Simulation summary

* orthorhombic TaCrTe4 [Cmmm]: PBEsol atomic volume 27 Å^3/atom
* L12 Cu3Au, ε_[001] = +3%, uniaxial: PBEsol mass per unit volume 12.48 g/cm3, average nearest-neighbour interatomic distance 2.597 angstrom, shortest Au–X distance (X in the first shell) 2.597 angstrom, maximum first-shell bond length around gold 2.651 angstrom, average strain perpendicular to the loading direction -1.108 %
* hexagonal GaTi6Sb [P-6m2]: PBE average DOS within approximately ±0.2 eV of the Fermi level 1.034 states/eV per atom
* luzonite AlGa3As4 [P-43m], pressure: 6 GPa: r2SCAN a-axis length 5.540 angstrom, mass per unit volume 5.234 g/cm3, average nearest-neighbour interatomic distance 2.398 angstrom, shortest Ga–X distance (X in the first shell) 2.399 angstrom, maximum first-shell bond length around gallium 2.399 angstrom, volume change -6.751 %
* Ti4NbN5 [C2/m], +0.75% biaxial strain in the (100) plane: PBE a-axis length 10.03 angstrom, b-axis lattice constant 3.048 angstrom, lattice parameter c 7.490 angstrom, mass per unit volume 5.924 g/cm3, average nearest-neighbour interatomic distance 2.119 angstrom, shortest Nb–X distance (X in the first shell) 2.176 angstrom
* rhombohedral AlScGa2O6 [R3]: AM05 computed minimum direct energy gap 4.055 eV
* Na4Au2SbAs [Amm2], -1.5% biaxial strain in the (100) plane: PBEsol (remark: doubtful: the gap is so narrow that the bands may be inverted) hole conductivity effective mass (directional harmonic mean) 0.248 m_0
* monoclinic Al2GaIn5As6Sb2 [Pm]: WC computed band-gap energy 0.0 eV
* tetragonal TiBa2O4 [I4/mmm]: CHGNet 0.3.0 (machine-learned potential) bulk elastic modulus 88 GPa
* trigonal WAsBr [P-3m1]: PBEsol average DOS within approximately ±0.4 eV of the Fermi level 0.202 states/eV per atom
* NbTiWSi6 [P2]: PET-OMAD-S (machine-learned potential) E_f -0.6 eV atom⁻¹
* trigonal Ga2NAs [P3m1]: vdW-DF atomic volume 19 Å^3/atom
* MoWO6, 2D sheet: HSEsol (remark: doubtful) electron affinity 8.1 eV
* trigonal AgCuB2C2 [P-3m1]: PET-OMat-S (machine-learned potential) (remark: doubtful: it relaxed to a cell whose proportions differ from the given one's by over 8%) atomic volume 11 Å^3/atom
* chalcopyrite GaAgSe2 [I-42d], keeping the NaGaSe2 lattice: r2SCAN computed band-gap energy 0.6 eV [measured: unstrained GaAgSe2 (I-42d): band gap 1.83 eV]
* delta-SnAu [P63/mmc], ε_[1-100] = +1%, uniaxial: PET-OMAD-S (machine-learned potential) E(ε) − E(0) 0.361 meV atom⁻¹, applied uniaxial stress (σ > 0 for tension) 0.562 GPa
* tetragonal AlGa6InN8 [P-42m], ε_biax = +1.2% in the (001) plane: GFN1-xTB (tight binding) atomic volume 13 Å^3/atom
* Pt2ZnAg [P4/mmm], -1% biaxial strain in the (001) plane: PBE atomic volume 16 Å^3/atom
* Ge2SSe [Pmn21], +2.4% biaxial strain in the (010) plane: GW (G0W0 from PBE) computed band-gap energy 1.5 eV [measured: unstrained Ge2SSe (alloy, Pnma): band gap 1.28 eV (optical absorption)]
* trigonal MoNb3S7Se [P3m1], ε_biax = +1% in the (0001) plane: PBE+D3(BJ) a-axis length 3.314 angstrom, lattice parameter c 23.89 angstrom, mass per unit volume 4.956 g/cm3, average nearest-neighbour interatomic distance 2.466 angstrom, shortest Se–X distance (X in the first shell) 2.548 angstrom, maximum first-shell bond length around selenium 2.548 angstrom
* monoclinic Ga5In3N8 [Pm]: MACE-MPA-0 (machine-learned potential) bulk elastic modulus 127 GPa
* HfZrS4, sheet: HSE06@PBE IP 7.0 eV
* rhombohedral Ge2STe [R-3m]: PBEsol atomic volume 22 Å^3/atom
* monoclinic Sn2Ni3Ag2 [Cm], ε_biax = -3% in the (010) plane: MACE-MPA-0 (machine-learned potential) atomic volume 17 Å^3/atom